Calculated properties

1. wolframite-type NiWO4, -1% (001) biaxial strain: DFT-HSE06 (remark: not the ground state) a-axis lattice constant 4.569 Å, b-axis lattice constant 5.615 Å, lattice constant c 4.940 Å, crystallographic density Dx 8.033 g/cm3, ⟨dNN⟩ 1.867 Å, shortest W nearest-neighbour distance 1.786 Å [experiment: NiWO4 (monoclinic wolframite, P2/c): a = 4.599, c = 4.907 Å (diffraction, on the paper's own axes)]
2. 3R-WS2, +1.2% (0001) biaxial strain: rev-vdW-DF2 ΔE vs. the undeformed cell 4.208 meV atom⁻¹, half-trace of the in-plane stress tensor (compression negative) 3.341 GPa
3. Cd2Zn5STe6 [R3m, no. 160]: PET-OMat-S (machine-learned potential) ΔEf -0.46 eV per atom
4. Hg4Mg3Se2Te5 [R3m]: PET-OMat-S (machine-learned potential) mean atomic volume 33.9 Å3/atom
5. HgCu2Bi [Pmmn, no. 59]: r²SCAN+SOC (remark: doubtful: it includes the strain energy of another functional's geometry) ΔEf 0.17 eV per atom
6. Co3IrNi [Cm, no. 8]: DFT-HSE06 density of states within about 0.4 eV of the Fermi energy 0.362 states/eV per atom, spin polarization ratio near the Fermi energy -38.80 %, maximum local spin moment 2.254 μ_B, mixing enthalpy with respect to I4/m Ir4Ni and I4/m Co4Ni -54.41 meV atom⁻¹
7. ordered ZnSe0.75Te0.25 [R3m, no. 160]: DFT-r2SCAN calculated min. direct gap 1.009 eV
8. CdZn3O4 [R-3m]: mBJ calculated min. direct gap 2.079 eV [experiment: CdZn3O4 (alloy, P63mc): band gap 2.46 eV (film, near-band-edge luminescence)]